Simulation summary

## TaNbV4 (F-43m)
revTPSS results
density of states within about 0.4 eV of the Fermi energy: 1.351 states/eV per atom

## Ga2TeSe, nanosheet
rev-vdW-DF2 results
calculated minimum direct energy gap: 1.159 eV

## germanium monophosphide (GeP), nanosheet
LDA results
electron affinity (EA): 4.72 eV

## Hf2AuIn (#139)
TPSS results
remark: doubtful: it includes the strain energy of another functional's geometry
ΔE_f: -0.32 eV atom⁻¹

## Zr2Mn2GaGeC2 (#187), 1/1 superlattice
r2SCAN results
remark: doubtful
volume: 14.6 Å^3/atom

## Ga2RuIr (#225)
HSE06 results
remark: doubtful: it includes the strain energy of another functional's geometry
ΔE_f: -0.61 eV atom⁻¹

## SiP, sheet, two layers, parallel, P over P
HSE06+D3 results
calculated E_gap: 1.84 eV

## FeCo4ZnGa2 (#123)
r2SCAN results
magnetic moment: 0.81 μB per atom

## AuAl (#11)
HSE06 results
ΔE_f: -0.41 eV atom⁻¹
experiment: AuAl (phase not stated): formation enthalpy = -18.5 kcal/mol (298 K)

## MoFePt2 (#123)
HSE06 results
density of states within about 0.4 eV of the Fermi energy: 0.365 states/eV per atom
degree of spin polarisation around E_F: -15.51 %
maximum local spin moment: 3.455 μB

## TaZn3 (#187)
HISS results
volume: 15.8 Å^3/atom

## A15 trimolybdenum silicide (#223)
mBEEF results
ΔE_f: -0.28 eV atom⁻¹
experiment: formation enthalpy = -116.4 kJ/mol (298 K, Knudsen effusion)

## K6OSeS (#156), 1/1 superlattice
PBEsol results
volume: 27.1 Å^3/atom

## Sc2HfTl (#123)
HSE06 results
density of states within about 0.4 eV of the Fermi energy: 0.775 states/eV per atom
highest Γ-point phonon frequency of the simulation cell: 199.2 cm^-1

## Ta2Mo3W3 (#47), 1/1 superlattice
EAM (force field) results
volume: 16.3 Å^3/atom

## Ru2BiSb (#14), 2/2 superlattice
r2SCAN results
average bond length from Sb to its 6 closest atoms: 2.640 Å
average bond length from Bi to its 6 closest atoms: 2.809 Å